Simulation summary

crystal; symmetry; lab value; theory; remark; result
Ti₂Th₂La₃N₈; I4mm; -; r²SCAN; -; formation energy from the elements -1.76 eV per atom
Hf₉C₆As₄(0001) surface; P3̄m1; -; r²SCAN; -; surface energy per unit area 0.27 J m⁻²
Re4RuC3; P-6m2; -; r²SCAN; -; net magnetic moment μ 0.00 μB per atom
Hf₅Cd₂N₄; P6₃/mmc; -; r²SCAN; -; "crystal density 12.42 g/cm³; E_coh per atom 6.24 eV per atom; Fermi-level density of states 0.256 per eV per atom"
Li₂GeOSe₂(310) surface; Cmc2₁; -; r²SCAN; -; surface energy per unit area 0.17 J m⁻²
SnTi₂Pb₃O₁₂; P1̄; -; r2SCAN+rVV10; -; "crystal density 7.90 g/cm³; E_hull (compound itself excluded from the hull) 10 meV/atom; E_coh per atom 5.11 eV per atom"
Bi₄Pb₃Pd₃(110) surface; I4̄3d; -; r2SCAN+rVV10; -; surface energy per unit area 0.59 J m⁻²
ZnO; F-43m; "ZnO (P63mc): cohesive energy 728.18 kJ/mol (enthalpy of atomisation at 298.15 K); ZnO (zincite, P63mc): density 5.6 g/cm³"; r²SCAN; -; "crystal density 5.70 g/cm³; E_hull (compound itself excluded from the hull) 9 meV/atom; E_coh per atom 3.76 eV per atom"
FeTi; Pm3̄m; density 6.5 g/cm³ (CsCl type); r²SCAN; -; "crystal density 6.79 g/cm³; E_hull (compound itself excluded from the hull) -49 meV/atom; E_coh per atom 4.90 eV per atom; Fermi-level density of states 0.19 per eV per atom"
FeMn₂N₃; P6₃/mmc; -; r²SCAN; -; "shear modulus μ 70 GPa; Young's modulus E 186 GPa"
CuReN2; P-6m2; -; r²SCAN; -; incompressibility 273 GPa
Bi₃Sc₄Te; Cmmm; -; r2SCAN+rVV10; -; net magnetic moment μ 0.00 μB per atom
TiGa₂Se₄(0001) surface; P3m1; -; r²SCAN; -; surface energy per unit area 0.03 J m⁻²
FeSiB; C2/m; -; r²SCAN; -; "shear modulus μ 156 GPa; Young's modulus E 376 GPa"
AuCs₂H₂(310) surface; I4/mmm; -; r2SCAN+rVV10; perhaps lowered by a distortion; surface energy per unit area 0.25 J m⁻²
PtZn₂O₄; Imma; -; HSE06; -; "calculated direct gap Eg^dir 2.75 eV; calculated energy gap including spin-orbit interaction 2.44 eV"
Cd₂GeSiP₄; I4̄; -; HSE06; -; calculated direct gap Eg^dir 2.08 eV
Be₃Ni; I4/mmm; -; r²SCAN; -; average volume per atom 8.3 Å³ per atom
SbSe; R-3m; -; r2SCAN+D4; -; average volume per atom 27.1 Å³ per atom
KClF; I4/mmm; -; r²SCAN; -; "area-weighted mean surface energy from the Wulff construction 0.18 J m⁻²; percentage area of the main crystallographic form in the equilibrium habit 50 %; Wulff shape flatness 1; elongation of the Wulff shape 1.32; sphericity (Wulff construction) 0.86; formation energy of a 5 nm nanoparticle -1.982 eV per atom"
digallium trisulfide (Ga₂S₃); P6₃cm; Ga2S3 (Cc): volume 21.34 Å³/atom (294 K, diffraction); r²SCAN; -; average volume per atom 28.4 Å³ per atom
strontium ferrate(VI) (SrFeO₄); I4₁/amd; -; HSE06; -; net magnetic moment μ 0.00 μB per atom
KXe₃₄Cl(112̄2) surface; P6̄m2; -; r2SCAN+rVV10; perhaps lowered by a distortion; surface energy per unit area 0.08 J m⁻²
Re₂N(0001) surface; P6₃/mmc; -; r²SCAN; -; surface energy per unit area 1.18 J m⁻²